DFT results

Within DFT-PBEsol, ordered In0.4Ga0.2Al0.4N (Cm, #8) is found to have an atomic volume of 12 Å3/atom. TaNi2Al (Fm-3m) was studied in optB88-vdW, where its atomic volume equals 13 Å3/atom. Ga7P4Sb3 (R3m, #160) was studied in DFT-PBEsol, where its atomic volume equals 24 Å3/atom. BiNbRu (F-43m, #216) was studied in OFR2, where its atomic volume equals 20 Å3/atom. Within DFT-r2SCAN, chalcopyrite copper indium diselenide is found to have an atomic volume of 25 Å3/atom. Experiment gives it a volume of 24.30 Å³/atom (293 K, diffraction). Within SevenNet-l3i5 (machine-learned potential), Cu4Ni2Y (I4/mmm, #139) is found to have an atomic volume of 14 Å3/atom. Within DFT-PBEsol, molybdenum disilicide (MoSi2) (P4/mmm, #123) is found to have an atomic volume of 16 Å3/atom. As measured, MoSi2 (I4/mmm) has a volume of 13.42 Å³/atom (diffraction). Within DFT-r2SCAN, beta-Sn (I41/amd) (-1% biaxial strain in the (110) plane) is found to have an atomic volume of 27 Å3/atom. Measurements on unstrained Sn (I41/amd) find a volume of 27.05 Å³/atom (diffraction). Within MS1, Ag3AlGa2O6 (C2/m, #12) is found to have an atomic volume of 12 Å3/atom. Within r2SCAN+rVV10, OTi6 (P-31m, #162) (+3.6% uniaxial deformation along [0001]) is found to have an atomic volume of 15 Å3/atom. In experiments on unstrained OTi6 (P-31m), the volume is 15.43 Å³/atom (diffraction). AgK2O4Sb (I-4, #82) was studied in DFT-PBEsol, where its atomic volume equals 18 Å3/atom. Within r2SCAN+rVV10, Cu9Sn2Rh (Immm) is found to have an atomic volume of 13 Å3/atom. Al2PSb (Cm) was studied in DFT-r2SCAN, where its atomic volume equals 25 Å3/atom. Within DFT (LDA), cesium auride (CsAu) (Fm-3m, #225) is found to have an atomic volume of 39 Å3/atom. Experimentally, CsAu (Pm-3m) has a volume of 38.71 Å³/atom (diffraction). C3Sc2Y4 (C2/m, #12) was studied in DFT (LDA), where its atomic volume equals 20 Å3/atom. Sn4CdSe5 (I4/m) was studied in PET-OMAD-S (machine-learned potential), where its atomic volume equals 26 Å3/atom. CaPdZnGa (R3m) was studied in DFT-r2SCAN, where its atomic volume equals 21 Å3/atom. O9Sr4Ta2 (P6_3/m, #176) was studied in DFT-PBEsol, where its atomic volume equals 15 Å3/atom. Ba5Ga (P4/mmm, #123) was studied in DFT-PBEsol, where its atomic volume equals 49 Å3/atom. Within r2SCAN+rVV10, ordered SnSSe0.5Te0.5 (P3m1, #156) is found to have an atomic volume of 26 Å3/atom. CdCuPt2 (P4/mmm, #123) was studied in MACE-MPA-0 (machine-learned potential), where its atomic volume equals 16 Å3/atom. Within SG4, InPtZn (F-43m, #216) is found to have an atomic volume of 19 Å3/atom. YCuSi (P4/nmm) was studied in r2SCAN+rVV10, where its atomic volume equals 18 Å3/atom. In experiments on YCuSi (P63/mmc), the volume is 18.49 Å³/atom (diffraction). Within DFT-r2SCAN, SbSeTe (P-1, #2) (remark: doubtful: the cell's symmetry or starting geometry may have kept it from a lower structure) is found to have an atomic volume of 32 Å3/atom. Fe3MgSn2 (P6/mmm, #191) was studied in HSE12s (remark: doubtful), where its atomic volume equals 21 Å3/atom. CdPbSb4Sn2 (I-4, #82) (biaxially strained by +1.6% in the (001) plane) was studied in r2SCAN+rVV10, where its atomic volume equals 37 Å3/atom. Within DFT-PBEsol, lithium tetrachloroaluminate (LiAlCl4) (I-4, #82) is found to have an atomic volume of 27 Å3/atom. Experimentally, LiAlCl4 (P21/c) has a volume of 24.63 Å³/atom (diffraction). Within DFT-r2SCAN, ordered LaP0.25As0.25Sb0.5 (P2/m, #10) (-1% uniaxial deformation along [001]) is found to have an atomic volume of 32 Å3/atom. Within DFT-PBEsol, AgAu5S2F4 (C2/m) is found to have an atomic volume of 17 Å3/atom. BeGaAlSe4 (I-4) (-0.8% biaxial strain in the (001) plane) was studied in B3LYP+SOC, where its atomic volume equals 23 Å3/atom. CrFe5Pd4 (Cmmm, #65) was studied in DFT-PBEsol (remark: doubtful), where its atomic volume equals 13 Å3/atom. Within DFT-PBEsol, TaNbAs2P2 (Cm) is found to have an atomic volume of 17 Å3/atom.